DFT results

| crystal | space group | case | measured | method | remark | calculated bandgap [eV] |
|---|---|---|---|---|---|---|
| chalcopyrite LiInTe2 | I-42d | on the r2SCAN+rVV10 structure | band gap = 1.46 eV (chalcopyrite) | QSGW with the vertex | - | 2.9 |
| copper iron disulfide | I4̄2d | - | band gap = 0.53 eV (chalcopyrite, 298 K) | r²SCANh | - | 1.3 |
| RbCuZrSe₃ | Cmcm | lattice parameters and atomic positions from r2SCAN+rVV10 | band gap = 0.95 eV (diffuse reflectance) | CAM-B3LYP | - | 3.5 |
| zinc-blende gallium monoarsenide | F4̄3m | at the r2SCAN geometry | band gap = 1.43 eV (zincblende) | QSGW with the vertex | - | 1.6 |
| cubic perovskite rubidium calcium trifluoride | - | - | band gap = 10.8 eV (perovskite, impurity luminescence excitation spectrum) | B3LYP | - | 8.7 |
| ErBiW2O9 | Pnma | on the r2SCAN structure | - | G0W0@r²SCAN | 4f levels left out | 4.7 |
| rhombohedral germanium(II) telluride | - | - | optical gap = 0.8 eV (crystalline, approximate absorption edge, probably Burstein-shifted above the true gap) | r²SCAN+rVV10 | - | 0.5 |
| dicalcium germanide | Pnma | at the r2SCAN geometry | - | QSGW with the vertex | - | 0.9 |